Calculated properties

- CsOH (No. 62), n-type carriers: HSE06 with spin–orbit coupling S at carrier concentration 1e+18 cm⁻³ and T = 600 K -476 μV K⁻¹, S at carrier concentration 1e+19 cm⁻³ and T = 600 K -285 μV K⁻¹, S at carrier concentration 1e+20 cm⁻³ and T = 600 K -143 μV K⁻¹, S at carrier concentration 1e+21 cm⁻³ and T = 600 K -64 μV K⁻¹
- Ba₄IrAuI₂ (No. 10), 197Au nuclear gamma resonance (NGR) spectrum: r²SCAN+rVV10 quadrupolar splitting for Au 1.40 mm/s, EFG tensor eigenvalue Vzz for Au 12.0 ×10²¹ V/m², gold electric field gradient (EFG) asymmetry parameter 0.78
- BaSi₂O₅ (No. 62), Cl(O), Wyckoff position 8d at (0.09, 0.04, 0.76), chemical potential limit that minimizes the defect formation energy: r²SCAN with HSE06 band edges defect formation energy E^f for a mid-gap Fermi level 1.03 eV
- GeNbSe₄ (No. 4): r²SCAN+rVV10 net spin moment 0.00 μB per atom
- tetradymite (Bi₂Te₂S): r²SCAN with spin–orbit coupling (remark: The undoped crystal's own electrons and holes change the coefficient by 10 μV/K or more up to 10¹⁸ per cm³ at 300 K, up to 10¹⁹ at 600 K and up to 10²⁰ at 900 K, and the second set's often at heavier doping and lower temperature too. Those values, of which some even have their sign reversed, hang on the gap, and on giving electrons and holes the same relaxation time. r2SCAN usually makes a gap too narrow. HSE06 gives these bands a gap of 0.18 eV) thermoelectric power of the undoped crystal at 600 K -56 μV K⁻¹, thermoelectric power of the undoped crystal at 900 K -31 μV K⁻¹
- La₆CAs₂ (No. 14): r²SCAN+rVV10 ωp 1.09 eV, root-mean-square Fermi velocity 1.60 ×10⁵ m/s, ρλ 69.3 ×10⁻¹⁶ Ω m², plasma frequency along the direction where it is lowest 0.92 eV, largest principal plasma frequency 1.24 eV, product of resistivity and electron mean free path along the most favourable axis 54.9 ×10⁻¹⁶ Ω m²
- PrZn₃P₃ (No. 194): HSE06 thermoelectric power of the undoped crystal at 300 K -44 μV K⁻¹
- PbCu₂O₂ (No. 15), geometry optimized with r2SCAN: G₀W₀@PBE calculated direct band gap 1.61 eV [measured: band gap = 1.7 eV (powder, optical measurement)]
- RbNbO3 (P4mm), O vacancy, site 2c at 0.5 0 0.6: r²SCAN with HSE06 band edges (remark: further charges may be stable) trap depth Ec − Et (+2/+1) 0.15 eV
- Li₂YAtO₆ (No. 148): r²SCAN energy above the convex hull 62 meV/atom
- BaSr₂O₃ (No. 71), Baᵢ, in the growth regime where the defect forms most readily: r²SCAN with HSE06 band edges formation energy in the +2 charge state with the Fermi level at the valence band maximum -0.79 eV
- Y2CoNi (P21/m): r²SCAN Curie–Weiss θ -22 K